DFT results

PET-OMAD-S (machine-learned potential) predicts that ruthenium aluminide (space group P63/mmc) (remark: without LO-TO splitting) has a highest zone-center phonon frequency of 370 cm⁻¹. PET-OMAD-S (machine-learned potential) predicts that PbGe (space group F-43m) has a shear modulus (Hill average) of 10.57 GPa, a Young's modulus (Hill average) of 29.09 GPa, an elastic constant C11 of 45.69 GPa, an elastic constant C12 of 35.67 GPa, an elastic constant C44 of 17.34 GPa and a Poisson's ratio (Hill average) of 0.376. LDA predicts that ZnMgSe2 (space group P3m1) has a lowest optical phonon at the zone centre (negative if imaginary) of 51.12 cm⁻¹. PBEsol predicts that beta-cristobalite-type germanium dioxide (space group I-42d) has a lowest optical phonon at the zone centre (negative if imaginary) of 140.3 cm⁻¹. In experiments on CsF (Fm-3m), the highest zone-centre phonon is 127 cm⁻¹ (film, far-infrared transmission). PBE predicts that B1 cesium fluoride (at 1 GPa) (remark: without LO-TO splitting) has a highest zone-center phonon frequency of 115 cm⁻¹. r2SCAN gives InBNSb (space group R3m) a volume of 17.3 Å³ per atom. When SiO2 (P42/mnm) is measured, the optical gap is 8.75 eV (single crystal, 290 K, optical absorption threshold). PBE0@PBE gives alpha-quartz silica (space group P3121) a calculated smallest direct gap of 8.745 eV. PBEsol predicts that Mo3Ta (space group P4/mmm) (on the lattice of WMo3) has a Drude plasma energy (mean over directions) of 8.059 eV, a Drude plasma energy (in the basal plane) of 8.051 eV, a Drude plasma energy (along c) of 8.074 eV, a resistivity times mean free path, ρλ (mean over directions) of 6.931 10⁻¹⁶ Ω m², a resistivity times mean free path, ρλ (in the basal plane) of 6.930 10⁻¹⁶ Ω m² and a resistivity times mean free path, ρλ (along c) of 6.934 10⁻¹⁶ Ω m². In the lab, TlCl (phase not stated) shows a hole mass of 0.98 m_e (transverse, polaron mass, 100 ellipsoid, at 5 K or lower, cyclotron resonance). PBE gives TlCl (space group Fm-3m) a hole mass (harmonic mean over directions) of 0.448 m_e. In experiments on Ti (P63/mmc) at ambient pressure, the volume is 17.64 Å³/atom (diffraction). MEAM (force field) gives alpha-Ti (space group P63/mmc) (at 4.5 GPa) a volume of 16.7 Å³ per atom. r2SCAN gives AlCuAg (space group F-43m) (remark: without LO-TO splitting) a highest zone-center phonon frequency of 239 cm⁻¹. LDA gives AlMoWCu (space group F-43m) a formation energy of 0.17 eV per atom. LDA gives WRu2Al (space group Fm-3m) an elastic constant C44 of 129.4 GPa and a Poisson's ratio (Hill average) of 0.403. LDA gives CsSnAs (space group P63mc) a formation energy of -0.40 eV per atom. Measurements on CsK2Sb (Fm-3m) at ambient pressure find a band gap of 1.0 eV. PBEsol predicts that cubic cesium potassium antimonide (at 6 GPa) has a calculated band gap of 1.27 eV. In experiments on CoSi2 (Fm-3m) at ambient pressure, the resistivity is 15 μΩ cm (single crystal, 298 K, high residual resistivity from defects). PBEsol gives fluorite-type cobalt disilicide (space group Fm-3m) (at 2 GPa) a resistivity at 300 K of 8.8 μΩ cm. LDA predicts that TiTaC2 (space group P4/mmm) has a volume of 10.3 Å³ per atom. PET-OMAD-S (machine-learned potential) predicts that Pb2CdS2Se (space group P-3m1) has a volume of 24.4 Å³ per atom. r2SCAN gives AlB2-type vanadium diboride (at 10 GPa) a resistivity times mean free path, ρλ (in the basal plane) of 7.745 10⁻¹⁶ Ω m² and a resistivity times mean free path, ρλ (along c) of 6.075 10⁻¹⁶ Ω m². r2SCAN gives MoGe (space group P-6m2) a resistivity from phonons at 300 K (in the basal plane) of 21.69 μΩ cm, a resistivity from phonons at 300 K (along c) of 9.285 μΩ cm, an electron-phonon coupling constant λ of 0.177 and an electrons' mean free path at 300 K of 14.03 nm. Experiment gives YNi2B2C (I4/mmm) a plasma energy of 4.25 eV (by reflectance and electron energy loss) and a plasma energy of 4.25 eV (reflectance and EELS). r2SCAN gives yttrium nickel borocarbide (space group I4/mmm) a density of states within about 0.2 eV of the Fermi level of 0.486 states/eV per atom, a Drude plasma energy (mean over directions) of 4.723 eV, a Drude plasma energy (in the basal plane) of 4.891 eV, a Drude plasma energy (along c) of 4.365 eV, a resistivity times mean free path, ρλ (mean over directions) of 9.595 10⁻¹⁶ Ω m² and a resistivity times mean free path, ρλ (in the basal plane) of 8.887 10⁻¹⁶ Ω m². PBEsol predicts that Al2WHf3C2 (space group P3m1) has a density of 10.82 g/cm³, a mean distance to the nearest neighbour of 2.369 Å, a lattice constant a of 3.174 Å, a lattice constant c of 14.02 Å and a mean distance from the Hf site to its 3 nearest neighbours of 2.228 Å. Measurements on CoAl (Pm-3m) find a resistivity of 14 μΩ cm (295 K). PBEsol predicts that β-cobalt aluminide has a resistivity at 300 K of 3.8 μΩ cm. PBEsol predicts that AgTi2 (space group I4/mmm) (+3% biaxial strain in the (001) plane, other dimensions held) has a mean distance to the nearest neighbour of 2.851 Å, a shortest distance from Ti to its first shell of neighbours of 2.811 Å and a longest distance from Ti to its first shell of neighbours of 2.987 Å.